{"compound": "Ba2CaWO6", "space_group": "No. 87", "method": "r2SCAN", "calculated band gap [eV]": 3.38, "measured": "optical gap 3.6 eV (at room temperature, from the onset of optical absorption)"}
{"compound": "HS", "space_group": "No. 216", "method": "LDA", "calculated band gap [eV]": 0.00}
{"compound": "Cd4Pb2S5Te", "space_group": "No. 156", "method": "HSE03", "calculated band gap [eV]": 1.37}
{"compound": "InGaS2", "space_group": "P-3m1", "system": "on the lattice of InGaSe2", "method": "HSE06@PBE", "calculated band gap [eV]": 1.18}
{"compound": "CdZnSe2", "space_group": "No. 115", "method": "HSE06@PBE", "calculated band gap [eV]": 1.56, "measured": "CdZnSe2 (alloy, F-43m): band gap 2.1 eV (experimental value quoted from Adachi's 2009 compilation)"}
{"compound": "HfSn3Se8", "space_group": "No. 121", "system": "+1.5% (001) biaxial strain, out-of-plane dimension fixed", "method": "PBEsol", "calculated band gap [eV]": 0.00}
{"compound": "Ti2Sn3S5Se5", "space_group": "No. 156", "system": "(0001) plane strained biaxially by +3%", "method": "optB88-vdW", "calculated band gap [eV]": 0.00}
{"compound": "Mg2PbBr6", "system": "free-standing 2D crystal", "method": "HSE06@PBE", "calculated band gap [eV]": 4.17}
{"compound": "SnGeSi5C5", "space_group": "No. 8", "system": "(001) plane strained biaxially by +1%", "method": "PBEsol", "calculated band gap [eV]": 0.00}
{"compound": "LiBiZrTiO6", "space_group": "No. 8", "method": "PBE", "calculated band gap [eV]": 3.03}
{"compound": "GeSi6C6Sn", "space_group": "No. 160", "method": "r2SCAN", "calculated band gap [eV]": 0.00}
{"compound": "α-SnO", "space_group": "P4/nmm", "system": "+1% biaxial strain in the (001) plane", "method": "r2SCAN+rVV10", "calculated band gap [eV]": 0.18, "measured": "unstrained SnO (P4/nmm): band gap 0.7 eV (indirect, optical absorption)"}